Simulation summary

According to PBEsol, ordered Rb0.5K0.5CaAs in P4mm has a bulk modulus K of 23 GPa.
According to PBEsol, Ti4MoPd3 in P4/mmm has a theoretical bandgap energy of 0.00 eV.
According to PET-OMAD-S (machine-learned potential), InAgZr2 in Pmmm has a frequency of the lowest Γ-point optical mode (negative values denote imaginary frequencies) of 95.70 cm^-1.
According to WC, stannite-type ZnCu2GeTe4 (under uniaxial strain of +1.5% in the [100] direction) (remark: without LO-TO splitting) has a highest Γ-point phonon frequency of 230 cm^-1.
According to PBEsol, Cs5FrH2F4 in C2/m has an ε∞ (isotropic average) of 2.705 and a directionally averaged long-wavelength refractive index of 1.645.
At the vdW-DF-C09 level, NbNi2Si2 in Fmmm shows an electronic density of states near the Fermi level (within about 0.4 eV) of 0.578 states/eV per atom.
At the HSE06 level, epsilon1-Cu3Ge ((001) plane strained biaxially by +1.5%) shows an electronic density of states near the Fermi level (within about 0.2 eV) of 0.195 states/eV per atom and a mean in-plane stress σ∥ (positive = tensile) of 2.607 GPa.
According to r2SCAN, LiO in P-6m2 has a volume per atom of 8.1 A^3/atom. When LiO (P63/mmc) is measured, the volume is 8.37 Å³/atom (diffraction).